Calculated properties

We ran HSE06+D3 on TiP2O6F2 in P-3m1 (-0.75% biaxial strain parallel to (0001)) (remark: doubtful: two programs disagree under rVV10) and found that its lattice constant c is 6.089 Å.
When Pd4SrO8 in R-3m is calculated with DFT (r2SCAN) (remark: doubtful: two programs disagree under PBEsol), the lattice constant c is 17.72 Å.
When Ru3Nb2La in P4/mmm (+2.4% biaxial strain parallel to (100)) is calculated with DFT (r2SCAN), the lattice constant c is 11.02 Å, the density is 9.328 g/cm³, the mean distance to the nearest neighbour is 2.744 Å, the shortest distance from Ru to its first shell of neighbours is 2.629 Å, the longest distance from Ru to its first shell of neighbours is 3.244 Å and the strain normal to the (100) plane is -1.234 %.
When Cu2WBr6 in R-3 is calculated with rVV10 (remark: doubtful), the lattice constant c is 18.45 Å and the mean distance from the W site to its 6 nearest neighbours is 2.582 Å.
We ran hybrid DFT (HSE06) on WMnBaO6 in P312 (+1% [11-20] uniaxial strain) and found that its lattice constant c is 5.726 Å, its density is 6.048 g/cm³, its mean distance to the nearest neighbour is 1.985 Å, its shortest distance from Ba to its first shell of neighbours is 2.691 Å, its longest distance from Ba to its first shell of neighbours is 2.698 Å and its mean transverse strain is -0.345 %.
We ran DFT (r2SCAN) on Zn2MgSSe2 in I-4m2 (+1% biaxial strain parallel to (100)) and found that its lattice constant c is 17.23 Å, its density is 4.157 g/cm³, its mean distance to the nearest neighbour is 2.433 Å, its shortest distance from Se to its first shell of neighbours is 2.459 Å, its longest distance from Se to its first shell of neighbours is 2.556 Å and its strain normal to the (100) plane is -0.757 %.
When Zn2Pd2La4BC in I4/mmm (+2.4% [100] uniaxial strain) is calculated with DFT (r2SCAN), the lattice constant c is 8.048 Å, the density is 6.516 g/cm³, the mean distance to the nearest neighbour is 2.494 Å, the shortest distance from B to its first shell of neighbours is 1.939 Å, the longest distance from B to its first shell of neighbours is 1.939 Å and the mean transverse strain is -0.864 %.
When aluminum thiophosphate in P222 is calculated with r²SCAN+D3(BJ) (remark: doubtful: two programs disagree under rev-vdW-DF2), the lattice constant c is 9.510 Å. In experiments on it, a = 5.61, b = 5.67, c = 9.05 Å (diffraction, on the paper's own axes).
When LiCl3 in R-3m is calculated with hybrid DFT (HSE06) (remark: doubtful: two programs disagree under PBEsol), the lattice constant c is 21.20 Å.
We ran DFT (r2SCAN) on mercury(II) oxide in R3m (remark: doubtful: two programs disagree under PBEsol) and found that its lattice constant c is 25.20 Å.
When Ni2LuSi2 in I4/mmm (-2% [100] uniaxial strain) is calculated with DFT (r2SCAN), the lattice constant c is 9.528 Å, the density is 8.197 g/cm³, the mean distance to the nearest neighbour is 2.400 Å, the shortest distance from Lu to its first shell of neighbours is 2.969 Å, the longest distance from Lu to its first shell of neighbours is 3.089 Å and the mean transverse strain is 0.537 %.
When ordered Ga0.8Al0.2P0.6As0.4 in R3m (+3% biaxial strain parallel to (10-10)) is calculated with DFT (r2SCAN), the lattice constant c is 49.44 Å, the density is 4.102 g/cm³, the mean distance to the nearest neighbour is 2.406 Å, the shortest distance from Ga to its first shell of neighbours is 2.392 Å, the longest distance from Ga to its first shell of neighbours is 2.510 Å and the strain normal to the (10-10) plane is -1.570 %.
We ran DFT (r2SCAN) on CoYGe in P4/nmm (remark: doubtful: two programs disagree under PBEsol) and found that its lattice constant c is 6.731 Å.
When PtNa2I6 in R-3 (+3% [11-20] uniaxial strain) is calculated with r²SCAN+D3(BJ), the lattice constant c is 18.86 Å, the density is 5.241 g/cm³, the mean distance to the nearest neighbour is 2.805 Å, the shortest distance from Na to its first shell of neighbours is 3.164 Å, the longest distance from Na to its first shell of neighbours is 3.250 Å and the mean transverse strain is -0.915 %.
When Ni2FeMgC in P4/mmm (-1% [100] uniaxial strain) is calculated with DFT (PBEsol), the lattice constant c is 3.710 Å, the density is 6.607 g/cm³, the mean distance to the nearest neighbour is 2.023 Å, the shortest distance from Mg to its first shell of neighbours is 2.635 Å, the longest distance from Mg to its first shell of neighbours is 2.665 Å and the mean transverse strain is 0.202 %.
We ran hybrid DFT (HSE06) on aluminum oxide in R3m (-1.2% biaxial strain parallel to (10-10)) and found that its lattice constant c is 17.11 Å, its density is 3.812 g/cm³, its mean distance to the nearest neighbour is 1.850 Å, its shortest distance from O to its first shell of neighbours is 1.731 Å, its longest distance from O to its first shell of neighbours is 2.005 Å and its strain normal to the (10-10) plane is 1.042 %. In the lab, unstrained Al2O3 (phase not stated) shows a density of 3.99 g/cm³ (298 K).